bcc Fe in Im-3m, +3% biaxial strain in the (001) plane
functional: WC
theoretical band-gap energy: 0.00 eV
experiment: unstrained Fe (Im-3m): band gap 0 eV (a metal, no gap)

Tl2BiAsSnS6 in P3
functional: r2SCAN
calculated density: 5.576 g/cc
average nearest-neighbour interatomic distance: 2.555 angstrom
unit-cell parameter a: 6.817 angstrom
c lattice constant: 7.428 angstrom
mean distance between the thallium site and the 11 closest atoms: 3.591 angstrom

cubic BeSO$_4$ (beryllium sulfate) in F$\bar{4}$3m, no. 216
functional: PBE
V/N: 15.1 Å3/atom
experiment: BeSO4 (I-4): volume 11.59 Å³/atom (diffraction)

monoclinic Bi2SSeTe in P2/m
functional: PBE+D3(BJ)
V/N: 29.0 Å3/atom

trigonal Nb$_2$SrBa$_3$O$_9$ in P$\bar{3}$m1, no. 164, +4.5% [1$\bar{1}$00]/[11$\bar{2}$0] shear strain
functional: PBE
average nearest-neighbour interatomic distance: 2.167 angstrom
distance from barium to the closest atom in its first coordination shell: 2.779 angstrom
maximum first-shell bond length around barium: 3.075 angstrom

BaPbO3 in Imma, +1% uniaxial strain along [100]
functional: r2SCAN
remark: without LO-TO splitting
top zone-centre optical mode: 608 cm-1

Li2AgBi in Pm-3m
functional: LDA
E$_{form}$: -0.30 eV per atom

Ti6GaPb in Pm-3
functional: MACE-MPA-0 (machine-learned potential)
V/N: 17.4 Å3/atom

trigonal Pb$_3$S$_2$Se in P$\bar{3}$m1, no. 164
functional: HSE06@PBE
theoretical direct gap E$_g$,dir: 0.613 eV

α-GeTe in R3m
functional: r2SCAN+rVV10
bulk modulus B: 37 GPa
experiment: bulk modulus 36.7 GPa (resonant ultrasound spectroscopy at room temperature)

cubic YPtBi (yttrium platinum bismuthide) in F$\bar{4}$3m, no. 216, +1% [111] uniaxial strain
functional: PBE
V/N: 25.7 Å3/atom

orthorhombic Zr$_2$PbCaO$_6$ in Pmm2, no. 25
functional: HSE06@PBE
theoretical direct gap E$_g$,dir: 4.655 eV